Computed values

Task: estimate the DFT (r2SCAN) result for NiAs-type RhBi.
Answer: atomic volume 21.0 Å3/atom
Experiment gives it a volume of 20.55 Å³/atom (diffraction).